Calculated properties

CuFSeSr (P4/nmm, No. 129), -1.5% (001) biaxial strain by DFT (PBEsol) → strong optical absorption onset E_onset at 10 μm⁻¹ 2.655 eV, reflectivity R(λ = 589 nm) 24.60 %, real refractive index (589 nm) 2.943, extinction coefficient at 589 nm 0.256, real refractive index (193 nm) 2.704, extinction coefficient at 193 nm 2.082
PtTl2F6 (P-3m1), -3% uniaxial strain along [1-100] by PET-OMat-S (machine-learned potential) → volume per atom 17.8 Å³ per atom
Ge2SSe (Pmn21), +1.6% biaxial strain in the (010) plane, other dimensions held by GW (G0W0 from PBE) → calculated direct band gap 1.671 eV [experiment: unstrained Ge2SSe (alloy, Pnma): smallest direct gap = 1.38 eV (polarised absorption and photoreflectance)]
BaO3Zr (P21/m, No. 11) by DFT (r2SCAN) → average electron effective mass 0.57 m₀
C2H8CaN2O4Te2 (P21/c, No. 14), external pressure of 8 GPa by hybrid DFT (HSE06) → calculated E_gap 3.81 eV
AlSc2 (P63/mmc, No. 194), +1% (10-10) biaxial strain by DFT (r2SCAN) → calculated E_gap 0.00 eV
Y3TaO7 (Cmcm), +2.25% shear strain between [001] and [100] by DFT (PBEsol) → calculated E_gap 3.44 eV
Ga8GeO4Si3 (C2, No. 5), -3% (100) biaxial strain by PET-MAD-S 1.6 (machine-learned potential) → ΔE vs. the undeformed cell 15.58 meV/atom, average in-plane normal stress (+ tensile, − compressive) -4.928 GPa
A15 V3Pd (Pm-3n), +1% uniaxial strain along [111] by PET-OMAD-S (machine-learned potential) → ΔE vs. the undeformed cell 0.833 meV/atom, σ (uniaxial, tension positive) 1.988 GPa
rhombohedral CdO3Sn, -1% [11-20] uniaxial strain by DFT (PBEsol) → calculated E_gap 1.10 eV [experiment: unstrained CdO3Sn (ilmenite, R-3): band gap = 3.07 eV]
Hf2RhV3 (R-3m, No. 166), +1% biaxial strain in (0001), no Poisson relaxation by r2SCAN+SOC → DOS within ~0.2 eV of E_F 0.562 states/eV per atom, ΔE vs. the undeformed cell 3.655 meV/atom, average in-plane normal stress (+ tensile, − compressive) 3.735 GPa
CH4N2Se (Pmc21, No. 26), +5.4% shear deformation between [100] and [001] by DFT (LDA) → m_h* (harmonic average over directions) 0.975 m₀, ΔE vs. the undeformed cell 0.240 meV/atom
La2Zr2O7 (C2/m), +3% biaxial strain in the (001) plane by SevenNet-l3i5 (machine-learned potential) → ΔE vs. the undeformed cell 13.92 meV/atom, average in-plane normal stress (+ tensile, − compressive) 3.864 GPa
Co4MoPt (F-43m, No. 216) by DFT (LDA) → C44 147.6 GPa, largest local spin magnetic moment μ_spin 0.584 μB, magnetocrystalline anisotropy energy E_MCA (positive favors an easy axis) 0.000 meV/atom, magnetocrystalline anisotropy energy density (positive for an easy axis) 0.000 MJ/m³, orbital contribution to the magnetic moment of the most magnetic element 0.025 μB, Poisson's ratio ν_H in the Hill approximation 0.297
C16H11ClO (P1, No. 1), uniaxial [010] strain of +2.25%, laterally clamped by HISS → calculated E_gap 3.42 eV
CuO (R3m, No. 160), +2.4% (0001) biaxial strain by DFT (PBEsol) → volume per atom 11.3 Å³ per atom [experiment: unstrained CuO (C2/c): volume = 9.85 Å³/atom (diffraction)]
F4GaH2K3 (C2/m, No. 12) by hybrid DFT (HSE06) → volume per atom 16.3 Å³ per atom
CdGa4S7 (C2/c, No. 15) by MACE-MPA-0 (machine-learned potential) → volume per atom 23.7 Å³ per atom
AuCuPd2Sn4 (P-3m1, No. 164) by DFT (LDA) (remark: doubtful) → DOS within ~0.2 eV of E_F 0.384 states/eV per atom
Lu2O (P-3m1, No. 164) by SevenNet-l3i5 (machine-learned potential) → bulk modulus 71 GPa
Ga2AlN2P (Imm2), +1% biaxial strain in the (010) plane by GAM → strong optical absorption onset E_onset at 10 μm⁻¹ 2.966 eV, reflectivity R(λ = 589 nm) 24.27 %, real refractive index (589 nm) 2.933, extinction coefficient at 589 nm 0.149, real refractive index (193 nm) 2.551, extinction coefficient at 193 nm 1.957
Y2SnTe4 (P1), Cm order by PBE0 → calculated E_gap 1.74 eV
PtS6Sn2 (C2/m, No. 12), -0.5% (001) biaxial strain by HSE06+D3 → calculated direct band gap 2.485 eV, ΔE vs. the undeformed cell 0.465 meV/atom, average in-plane normal stress (+ tensile, − compressive) -0.443 GPa
Pb4Se2SnTe3 (Imm2, No. 44) by DFT (PBEsol) → heat of formation -0.40 eV/atom